{"compound": "Sr2HfMnO6", "space_group": "P4/mmm", "method": "GGA-PBEsol", "remark": "not the ground state", "lattice constant a [Å]": 3.988, "lattice constant c [Å]": 7.795, "density [g/cm³]": 6.758, "mean distance to the nearest neighbour [Å]": 2.087, "shortest distance from O to its first shell of neighbours [Å]": 1.834, "longest distance from O to its first shell of neighbours [Å]": 2.063}
{"compound": "NiCo3Si8", "space_group": "Pm-3m, cubic", "system": "under uniaxial strain of +1% in the [110] direction", "method": "r²SCAN", "volume [Å³/atom]": 13}
{"compound": "rock-salt AgCl", "space_group": "Fm-3m", "method": "r²SCAN", "remark": "without LO-TO splitting", "highest zone-center phonon [cm-1]": 116, "observed": "highest zone-centre phonon = 105 cm⁻¹ (290 K, far-infrared reflection)"}
{"compound": "NiCo2Fe", "space_group": "P3m1, trigonal", "method": "r²SCAN", "density of states within about 0.2 eV of the Fermi level [states/eV per atom]": 0.620, "mean Fermi velocity [10⁵ m/s]": 3.915, "spin polarisation near the Fermi level [%]": -59.08, "largest spin moment on one atom [μB]": 2.810}
{"compound": "GeSi4C5", "space_group": "Cm, monoclinic", "system": "under uniaxial strain of +3% in the [010] direction", "method": "GGA-PBE", "energy relative to the unstrained cell [meV/atom]": 12.24, "uniaxial stress, positive in tension [GPa]": 11.95}
{"compound": "matlockite-type SrFBr", "space_group": "P4/nmm", "system": "+1.8% shear strain between [001] and [110]", "method": "GGA-PBEsol", "electron effective mass [m_e]": 0.50}
{"compound": "Ta5TiC6", "space_group": "C2/m", "system": "+2.4% biaxial strain in the (001) plane", "method": "GGA-PBEsol", "lattice constant a [Å]": 13.95, "lattice constant b [Å]": 3.204, "lattice constant c [Å]": 6.179, "density [g/cm³]": 12.70, "mean distance to the nearest neighbour [Å]": 2.218, "shortest distance from Ti to its first shell of neighbours [Å]": 2.212}
{"compound": "cubic indium phosphide", "space_group": "F-43m, cubic", "system": "biaxially strained by -0.5% in the (001) plane", "method": "HSE", "calculated smallest direct gap [eV]": 1.060, "observed": "unstrained InP (sphalerite, F-43m): band gap = 1.35 eV (at Γ)"}
{"compound": "Ti8N5", "space_group": "P-4m2, tetragonal", "method": "PET-OMat-S (machine-learned potential)", "volume [Å³/atom]": 12}
{"compound": "MnRbSb", "space_group": "P4/nmm, tetragonal", "system": "biaxially strained by +3% in the (001) plane", "method": "TASK", "calculated band gap [eV]": 2.0}
{"compound": "BaPbSn2O6", "space_group": "P4/mmm", "system": "-1.6% uniaxial strain along [110]", "method": "r²SCAN", "mean transverse strain [%]": 0.419}
{"compound": "MoW2Si6", "space_group": "C2/m, monoclinic", "method": "SevenNet-l3i5 (machine-learned potential)", "formation energy [eV/atom]": -0.4}
{"compound": "Hg5ZnTe6", "space_group": "P31m, trigonal", "method": "PET-OMAD-S (machine-learned potential)", "formation energy [eV/atom]": -0.2}
{"compound": "Sn2C", "space_group": "Imma, orthorhombic", "method": "GGA-PBE", "volume [Å³/atom]": 22}
{"compound": "La2ScFeO6", "space_group": "R-3", "method": "mBJ", "remark": "doubtful", "electron effective mass [m_e]": 2.47}
{"compound": "TaBiPb2O6", "space_group": "Pmm2, orthorhombic", "method": "rev-vdW-DF2", "volume [Å³/atom]": 17}
{"compound": "yttrium niobate", "space_group": "Cmmm, orthorhombic", "system": "at 4.5 GPa", "method": "MACE-MPA-0 (machine-learned potential)", "remark": "without LO-TO splitting", "highest zone-center phonon [cm-1]": 767, "observed": "YNbO4 (M fergusonite (monoclinic), C2/c) at ambient pressure: highest zone-centre phonon = 815 cm⁻¹ (powder, Raman-active modes only, Raman spectroscopy)"}
{"compound": "ZrTi4N5", "space_group": "I4/m", "system": "-1% biaxial strain in the (001) plane", "method": "MACE-MPA-0 (machine-learned potential)", "energy relative to the unstrained cell [meV/atom]": 3.730, "mean in-plane stress, positive in tension [GPa]": -5.980}
{"compound": "CuMgO2", "space_group": "Amm2, orthorhombic", "method": "GGA-PBEsol", "formation energy [eV/atom]": -1.6}
{"compound": "PbAu2P2", "space_group": "Cmcm, orthorhombic", "system": "biaxially strained by +1.5% in the (001) plane", "method": "vdW-DF-cx", "volume [Å³/atom]": 22, "observed": "unstrained PbAu2P2 (Cmcm): volume = 20.64 Å³/atom (diffraction)"}
{"compound": "SnSi3C2Ge2", "space_group": "Pmm2", "method": "PET-MAD-S 1.6 (machine-learned potential)", "remark": "doubtful: it relaxed to a cell whose proportions differ from the given one's by over 8%", "bulk modulus [GPa]": 111}
{"compound": "BaAlGe", "space_group": "P-6m2", "system": "+0.75% biaxial strain in the (0001) plane", "method": "r²SCAN", "volume [Å³/atom]": 29}
{"compound": "SnHfO4", "space_group": "Cmmm, orthorhombic", "system": "under biaxial strain of +3% in the (001) plane, other dimensions fixed", "method": "GGA-PBEsol", "lowest optical phonon at the zone centre (negative if imaginary) [cm⁻¹]": 118.1, "mean electronic relative permittivity": 4.653, "long-wavelength refractive index (mean over directions)": 2.157}
{"compound": "rock-salt magnesium selenide", "method": "r²SCAN", "volume [Å³/atom]": 20}